{"compound": "Co2ZrP2", "space_group": "P-3m1, no. 164", "system": "at 4.5 GPa", "method": "MACE-MPA-0 (machine-learned potential)", "lowest zone-center optical phonon frequency (negative if imaginary) [cm^-1]": 157.8}
{"compound": "Nb3TaSbN3", "space_group": "Cm, no. 8", "method": "r2SCAN", "lowest zone-center optical phonon frequency (negative if imaginary) [cm^-1]": 82.12}
{"compound": "HfFe4Si3", "space_group": "P4/mmm, no. 123", "method": "MACE-MPA-0 (machine-learned potential)", "lowest zone-center optical phonon frequency (negative if imaginary) [cm^-1]": 150.4}
{"compound": "Al2GaP3", "space_group": "P3m1, no. 156", "system": "-1.2% biaxial strain in the (0001) plane", "method": "PBEsol", "lowest zone-center optical phonon frequency (negative if imaginary) [cm^-1]": 79.10, "average κ_L at 300 K [W/mK]": 45.44, "basal-plane (⊥ c) lattice thermal conductivity at T = 300 K [W/mK]": 50.97, "phonon thermal conductivity along the c-axis at 300 K [W/mK]": 34.37, "direction-averaged lattice contribution to the thermal conductivity at 300 K with every element isotopically pure [W/mK]": 46.58}
{"compound": "FeLaGe3", "space_group": "I4mm, no. 107", "system": "-2.25% biaxial strain in the (001) plane", "method": "r2SCAN", "lowest zone-center optical phonon frequency (negative if imaginary) [cm^-1]": 102.3}
{"compound": "MnLa2O2", "space_group": "I4/mmm, no. 139", "method": "r2SCAN", "remark": "not the ground state; doubtful: it relaxed to a cell whose proportions differ from the given one's by over 8%", "lowest zone-center optical phonon frequency (negative if imaginary) [cm^-1]": 84.71}
{"compound": "ZrSi4C5", "space_group": "I-4, no. 82", "method": "PBEsol", "lowest zone-center optical phonon frequency (negative if imaginary) [cm^-1]": 226.1}
{"compound": "Sr3Ca3GeO8", "space_group": "C2/m", "system": "-1.5% biaxial strain in the (001) plane", "method": "PBEsol", "lowest zone-center optical phonon frequency (negative if imaginary) [cm^-1]": 75.73, "average ε_∞": 3.704, "n_∞ (orientational average)": 1.925}
{"compound": "LiZrIrSi", "space_group": "F-43m", "method": "HSE06", "lowest zone-center optical phonon frequency (negative if imaginary) [cm^-1]": 196.3}
{"compound": "K2SbO3F", "space_group": "I4mm, no. 107", "method": "PBEsol", "lowest zone-center optical phonon frequency (negative if imaginary) [cm^-1]": 126.1, "average ε_∞": 3.328, "n_∞ (orientational average)": 1.824, "refractive index difference n_e − n_o": -0.192}
{"compound": "ordered Rb0.5Na0.5ZnP", "space_group": "P-3m1, no. 164", "method": "r2SCAN", "lowest zone-center optical phonon frequency (negative if imaginary) [cm^-1]": 61.76}
{"compound": "ordered In0.8Ga0.2P0.6Sb0.4", "space_group": "R3m, no. 160", "system": "+1.6% biaxial strain in the (11-20) plane, other dimensions held", "method": "r2SCAN", "lowest zone-center optical phonon frequency (negative if imaginary) [cm^-1]": 30.03}
{"compound": "ordered Cd0.25Zn0.25Hg0.5S0.25Te0.75", "space_group": "Amm2, no. 38", "method": "vdW-DF2", "lowest zone-center optical phonon frequency (negative if imaginary) [cm^-1]": 10.67}
{"compound": "rhombohedral bismuth", "space_group": "R-3m, no. 166", "system": "+3% uniaxial strain along [1-100], other dimensions held", "method": "HSE06", "lowest zone-center optical phonon frequency (negative if imaginary) [cm^-1]": 86.67}
{"compound": "CoAu2CuSn2", "space_group": "Immm", "system": "-0.75% uniaxial strain along [100]", "method": "PET-OMat-S (machine-learned potential)", "remark": "not the ground state", "lowest zone-center optical phonon frequency (negative if imaginary) [cm^-1]": 50.92}
{"compound": "tetragonal silver gallium sulfide", "method": "N12", "lowest zone-center optical phonon frequency (negative if imaginary) [cm^-1]": 41.75, "average ε_∞": 6.345, "n_∞ (orientational average)": 2.519, "measured": "electronic permittivity = 5.7 (optical reflectivity), refractive index = 2.32 (chalcopyrite)"}